DFT results

ZnV2O4 (space group Cm, #8) / r²SCAN+U / volume per atom: 11 Å³ per atom [observed: ZnV2O4 (Fd-3m): volume = 10.62 Å³/atom (diffraction)]
Ca2(CN2)I2 (space group C2/m, #12) / r²SCAN+rVV10 / energy above hull (E_hull): 12 meV atom⁻¹ / cohesive energy (E_coh): 4.90 eV atom⁻¹ / crystal density: 3.50 g/cm3 / formation energy per atom including spin-orbit coupling: -1.376 eV atom⁻¹
KPuIrO6 (space group Imma, #74) / r²SCAN+U / orbital-resolved DOS at E_F for Pu 6d (eV⁻¹ per Pu atom): 0.024 / orbital-resolved DOS at E_F for Pu 5f (eV⁻¹ per Pu atom): 0.28 / orbital-resolved DOS at E_F for Ir 5d (eV⁻¹ per Ir atom): 0.59 / orbital-resolved DOS at E_F for O 2p (eV⁻¹ per O atom): 0.11
HgZnF5 (space group C2/c) / DFT-r2SCAN / spectral width of the hyperbolic regime: 0.90 eV / average interband dielectric loss factor ε″ over the 800–2500 nm band: 3.6